[HSEsol] calcium tantalum oxide CaTa₂O₆ (Pnma): a-axis length = 11.014 Å, b-axis lattice constant = 7.455 Å, cell parameter along the c axis = 5.324 Å; vs lab value: a = 11.068, b = 7.505, c = 5.378 Å (diffraction, on the paper's own axes)
[hybrid DFT (HSE06)] B2 CoAl: B_0 = 117 GPa; vs lab value: bulk modulus 162 GPa
[B3LYP] Sm-Pd-Al compound SmPd₂Al₃ (P6/mmm): Debye temperature = 361 K
[HSE06+D3] rock-salt EuS: shear modulus (isotropic average) = 40.6 GPa, polycrystalline elastic modulus E = 98.1 GPa, ν (polycrystalline) = 0.209, C11 = 148 GPa, C12 = 10.1 GPa, C13 = 10.1 GPa; vs lab value: C11 131 GPa (cubic, 77 K), C12 11 GPa (cubic, 77 K)
[LAK] pyrophanite (MnTiO3) (R-3): enthalpy of formation = -2.90 eV per atom; vs lab value: formation enthalpy -1359 kJ/mol (hexagonal, 298 K)
[r²SCAN+D3] matlockite-type BaClF (P4/nmm): longitudinal wave velocity v_l = 4.10 km/s, transverse sound velocity = 2.17 km/s, Debye temperature = 253 K
[optB86b-vdW] CoP₃ skutterudite: shear modulus (isotropic average) = 120 GPa, polycrystalline elastic modulus E = 285 GPa, ν (polycrystalline) = 0.190, C11 = 326 GPa, C12 = 67.2 GPa, C13 = 67.2 GPa
[DFT (PBEsol)] Cr3Ir (Pm-3n): enthalpy of formation = -0.07 eV per atom
[DFT-LDA] rhodochrosite (MnCO₃) (R-3c): m_spin(Mn) = 4.00 μB; vs lab value: ordered moment 5 μB (calcite, for Mn)
[DFT (PBEsol)] c-Hf₃N₄: volume per atom = 10.5 Å^3/atom; vs lab value: volume 10.75 Å³/atom (diffraction)
[DFT (r2SCAN)] barium titanium oxide BaTi₅O₁₁ (P2₁/c): calculated band gap = 3.14 eV
[r²SCAN+rVV10] sodium boride NaB₁₅ (Imma): energy of cohesion = 6.05 eV per atom
[rev-vdW-DF2] B33 HfPt (Cmcm): volume per atom = 18.6 Å^3/atom; vs lab value: HfPt (Pm-3m): volume 16.85 Å³/atom (diffraction)
[HSE06+D3] gamma-TiAl (P4/mmm): m_spin(Ti) = 0.95 μB
[AM05] Mn₅Si₃O₁₂ (Ia-3d): net spin moment = 0.15 Bohr magnetons per atom
[hybrid DFT (HSE06)] rubidium copper zirconium selenide RbCuZrSe₃ (Cmcm): calculated band gap = 1.05 eV; vs lab value: band gap 0.95 eV (diffuse reflectance)
[rev-vdW-DF2] rock-salt EuTe (Fm-3m): volume per atom = 33.8 Å^3/atom; vs lab value: volume 35.68 Å³/atom (diffraction)
[r²SCAN+rVV10] inverse spinel CuFe₂O₄ (Imma): energy of cohesion = 5.06 eV per atom
[vdW-DF-cx] MoSi2-type Hf₂Cu (I4/mmm): volume per atom = 18.1 Å^3/atom; vs lab value: volume 18.64 Å³/atom (diffraction)
[QSGW] tetragonal CsAuI3 perovskite (I4/mmm), on the r2SCAN+rVV10 structure: calculated minimum vertical gap between the valence and conduction bands = 1.26 eV; vs lab value: band gap 1.06 eV (powder, optical absorption edge)
[r²SCAN+U] LiFePO₄ (Pnma): volume per atom = 10.4 Å^3/atom; vs lab value: volume 10.41 Å³/atom (293 K, diffraction)
[SCAN] corundum-type Mg₄Ta₂O₉ (remark: without LO-TO splitting): maximum zone-center phonon frequency (no LO-TO splitting) = 829 1/cm; vs lab value: highest zone-centre phonon 823 cm⁻¹ (powder, 84 K, Raman scattering)
[BLYP] PdH (Fm-3m): enthalpy of formation = 0.09 eV per atom
[AM05] rock-salt KCl (Fm-3m): B_0 = 16 GPa; vs lab value: bulk modulus 17.4 GPa (NaCl structure, 298 K, adiabatic)
[BLYP] rock-salt CsF (Fm-3m): ε(0) = 11.3; vs lab value: static permittivity 8.08 (NaCl structure, 300 K, 500 Hz to 20 MHz)
[r²SCAN0] C14 HfMn₂ (P6₃/mmc): enthalpy of formation = -0.01 eV per atom; vs lab value: formation enthalpy -61 kJ/mol (give or take 0.021, by direct synthesis calorimetry)
[G0W0 and the Bethe-Salpeter equation, for the lowest exciton, which may be dark or indirect] perovskite LaScO₃, at the r²SCAN equilibrium geometry: calculated optical band gap = 6.53 eV; vs lab value: band gap 6.0 eV (onset of optical conductivity)
[DFT (r2SCAN)] defect chalcopyrite HgIn₂Se₄: a-axis length = 5.946 Å, cell parameter along the c axis = 11.650 Å; vs lab value: a = 5.764, c = 11.8 Å (defect chalcopyrite, 298 K)
[B3LYP] A15 Nb₃Au: Debye temperature = 292 K; vs lab value: Debye temperature 280 K (A15, calorimetric)
[DFT-LDA] Ba₃Tb₂P₄S₁₆ (Pbcn): volume per atom = 23.2 Å^3/atom; vs lab value: volume 24.74 Å³/atom (293 K, diffraction)
[PBE+D3] LiAl(PO4)(OH) (P-1): ε(0) = 7.3
[PBE0] skutterudite IrSb₃: volume per atom = 24.9 Å^3/atom; vs lab value: volume 24.73 Å³/atom (diffraction)